Computed values

- BaCaZn(110) surface (P4/nmm), 5.4 Å film: r²SCAN average nearest-neighbour interatomic distance 3.101 Å, film thickness (nucleus to nucleus) 3.180 Å, smallest interatomic separation 2.961 Å
- HfSnS4 (C2/m), Sb substituting for Sn, 1 in 6: rev-vdW-DF2 (remark: doubtful: it includes the strain energy of another functional's geometry) ΔE$_{sub}$ 0.53 eV
- Ti$_3$VCN$_3$(11-20) surface (R3m), 7.4 Å film: vdW-DF-C09 (remark: doubtful: it includes the strain energy of another functional's geometry) surface energy σ 3.46 J m⁻²
- ScGaO3 (C2/c), (001) surface, 5.3 Å film: HSE06 ionization potential (IP) 7.32 eV
- TiNi$_2$Al (P6$_3$/mmc), neutral Ti monovacancy, 32-atom cell, from the pure elements: r²SCAN formation energy E$_f$ 4.22 eV
- Fe$_5$Sn (P2/m): PBEsol+DMFT largest local d moment surviving at long times in the paramagnet 2.253 μ_B, largest instantaneous d-shell magnetic moment 2.549 μ_B
- LiBeN (P21/c): HSE06 volume per atom 8.3 Å3/atom; vs expt.: volume 8.58 Å³/atom (diffraction)
- RhCo2 (P4/nmm), (100) surface, 6.5 Å film: HSE06 (remark: doubtful) WF 4.30 eV
- RbCaBrI2 (P21/m), (010) surface, 9.2 Å film: HSE06 surface energy σ 0.16 J m⁻²
- CoNiCuAl2 (P3m1), Li substituting for Cu, 1 in 6: SCAN+rVV10 near-Fermi-level density of states (DOS, window half-width ≈ 0.4 eV) 0.564 states/eV per atom
- Hf$_2$TaGe$_2$(101) surface (P4/mbm), 9.8 Å film: SevenNet-0 (machine-learned potential) surface energy σ 1.98 J m⁻²
- Be2CuGaSe4 (I-42m): r²SCAN volume per atom 19.5 Å3/atom
- Mg$_4$IrCu(101) surface (P4/mmm), 9.1 Å film: HSE03 near-Fermi-level density of states (DOS, window half-width ≈ 0.2 eV) 0.286 states/eV per atom
- rocksalt radium oxide, La-on-Ra substitution, 1 in 16: HSE06 (remark: doubtful) net spin magnetic moment per cell 0.000 μ_B, maximum local spin moment 0.000 μ_B
- BiSbSeTe$_2$ (R-3m), 2D form, 1 layer: r2SCAN+D3(BJ) computed minimum direct band gap 1.258 eV
- RbAlS2 (C2/c): PET-MAD-S 1.6+D3(BJ) (machine-learned potential) bulk modulus 20 GPa